DFT results

Calculations on beta-BiI with PBE+D3(BJ) yield a calculated direct gap Eg,dir of 0.595 eV. When it is measured, the band gap is 0.14 eV (ARPES on cleaved).

With HSE, we obtain for anatase-type SnO2 (constrained to the ZrO2 lattice) a calculated direct gap Eg,dir of 3.188 eV. Measurements on unstrained SnO2 (tetragonal, P42/mnm) find a band gap of 3.6 eV.

With PBE0@PBE, we obtain for an ultrathin sheet of GeSb2SeTe3 (εxx = +2%, other strain components zero, x ∥ shortest lattice vector) a calculated direct gap Eg,dir of 1.728 eV.

With GGA-PBE, we obtain for Zn3CdSe4 (space group Cm) (under 12 GPa pressure) a calculated direct gap Eg,dir of 1.380 eV. Experimentally, Zn3CdSe4 (alloy, F-43m) has a band gap of 2.46 eV (film, 15 K, photoluminescence).

With GGA-PBE, we obtain for AlInSc3N5 (space group Imm2) (biaxial ε∥ = +1.5%, (001) plane) a calculated direct gap Eg,dir of 1.315 eV.

Calculations on WMo3S8 (space group Pmm2) (+1.6% biaxial strain in the (001) plane) with DFT-LDA yield a calculated direct gap Eg,dir of 1.499 eV.

With GGA-PBE, we obtain for GeSi3O8 (space group P2/m) (ε_[100] = -0.8%, uniaxial) a calculated direct gap Eg,dir of 3.700 eV.

Calculations on Ca4PSbO (space group I4mm) with HSE06@PBE yield a calculated direct gap Eg,dir of 2.184 eV.

Calculations on TiSi2O6 (space group C2) with AM05+U yield a calculated direct gap Eg,dir of 4.400 eV.

With GGA-PBE, we obtain for antiferrodistortive TiSrO3 (biaxial ε∥ = +0.75%, (001) plane) a calculated direct gap Eg,dir of 1.932 eV. Experiment gives unstrained TiSrO3 (perovskite, I4/mcm) a band gap of 3.26 eV (single crystal, 3 K, optical absorption).

With GGA-PBE, we obtain for ScBi2AlO6 (space group R3) (on the lattice of ScBi2FeO6) a calculated direct gap Eg,dir of 3.133 eV.

Calculations on WSSe (space group P-3m1) (ε_[11-20] = -1.5%, uniaxial) with B3LYP yield a calculated direct gap Eg,dir of 2.866 eV. Experimentally, WSSe (alloy, P63/mmc) has an optical gap of 1.77 eV (1 layer, micro-photoluminescence peak).